Calculated properties

| compound | system | method | volume per atom [Å^3/atom] | measured |
|---|---|---|---|---|
| cubic diamond (carbon) | -2% biaxial strain in the (001) plane | PBE+D3(BJ) | 5.5 | unstrained C (Fd-3m): volume = 5.67 Å³/atom (283 K, diffraction) |
| zircon-type hafnium(IV) silicate | - | PBEsol | 10.8 | volume = 10.73 Å³/atom (diffraction) |